First-principles data

[r²SCAN] ReBiO4 (Cmcm): calculated band gap E_g = 0.0 eV
[DD-RSH-CAM with spin-orbit coupling] LiNbO3-type SnMgO3: calculated band gap E_g = 5.6 eV; vs lab value: SnMgO3 (phase not stated): optical gap 3.38 eV (film, direct allowed, spray-deposited from 1:1 Mg:Sn solution, annealed at 500 C, Tauc plot)
[GGA-PBEsol] Sc2AsSe (R-3m): calculated band gap E_g = 0.0 eV
[DD-r²SCANH with spin-orbit coupling] Zr6O11 (Pmm2): calculated band gap E_g = 1.5 eV
[DD-r²SCANH with spin-orbit coupling] Rb3BAs2 (Immm): calculated band gap E_g = 2.7 eV
[r²SCANh] Sr4SiTeSe (I212121): calculated band gap E_g = 1.6 eV
[GW (G0W0 from HSE06)] ScInSe2 (P63/mmc), start: HSE06: calculated band gap E_g = 0.9 eV
[HSE] Gd2Si2O7 (P-1): calculated band gap E_g = 6.4 eV
[HSE] wurtzite-derived BeCN2: calculated band gap E_g = 6.9 eV
[G0W0 with spin-orbit coupling] Zr2HfCl6 (Cm): calculated band gap E_g = 1.5 eV
[GGA-PBEsol] betaII-VLi3O4: calculated band gap E_g = 4.0 eV; vs lab value: optical gap 3.87 eV (single crystal, UV-visible transmission edge)
[r²SCAN] WLu6O12 (R-3): calculated band gap E_g = 3.0 eV